Simulation summary

With LDA, we obtain for rocksalt titanium nitride (+1% uniaxial strain along [001]) (remark: without LO-TO splitting) an ω_max(Γ) of 557 1/cm.

Calculations on GePb (space group #216) with rSCAN (remark: without LO-TO splitting) yield an ω_max(Γ) of 184 1/cm.

Calculations on In2SeTe (space group #160) with LDA (remark: without LO-TO splitting) yield an ω_max(Γ) of 214 1/cm.

With AM05, we obtain for zincblende zinc telluride (remark: without LO-TO splitting) an ω_max(Γ) of 178 1/cm. In the lab, it shows a highest zone-centre phonon of 177 cm⁻¹ (zinc blende, single crystal, 300 K, off-resonance Raman).

With MACE-MPA-0 (machine-learned potential), we obtain for an ultrathin sheet of HfTe4W (remark: without LO-TO splitting) an ω_max(Γ) of 203 1/cm.

Calculations on cadmium sulfide (space group #216) (on the lattice of CdSe) with PBE (remark: without LO-TO splitting) yield an ω_max(Γ) of 166 1/cm. Experimentally, unstrained CdS (wurtzite, P63mc) has a zone-centre TO phonon of 235 cm⁻¹ (single crystal, E1).

Calculations on Na2WTlF6 (space group Fm-3m) with PET-MAD-S 1.6 (machine-learned potential) (remark: without LO-TO splitting) yield an ω_max(Γ) of 467 1/cm.

With PET-OMat-S (machine-learned potential), we obtain for BaMg2Bi2 (space group P-3m1) (+1.2% uniaxial strain along [0001]) (remark: without LO-TO splitting) an ω_max(Γ) of 215 1/cm.

With MACE-MPA-0 (machine-learned potential), we obtain for Cu2MnPtS4 (space group I-42m) (remark: without LO-TO splitting) an ω_max(Γ) of 295 1/cm.

Calculations on GeS4Sb2 (space group #119) with LDA (remark: without LO-TO splitting) yield an ω_max(Γ) of 225 1/cm.

With PET-OMAD-S (machine-learned potential), we obtain for rhombohedral lithium niobate (space group #161) (-1.5% uniaxial strain along [11-20], other dimensions held) (remark: without LO-TO splitting) an ω_max(Γ) of 869 1/cm. When unstrained LiNbO3 (R-3) is measured, the highest zone-centre phonon is 738 cm⁻¹ (powder, Raman scattering).

Calculations on anatase TiO2 (space group I41/amd) (-3% biaxial strain in the (110) plane) with Buckingham (force field) (remark: without LO-TO splitting) yield an ω_max(Γ) of 856 1/cm. Experimentally, unstrained TiO2 (anatase, I41/amd) has a highest zone-centre phonon of 639 cm⁻¹ (powder, Raman).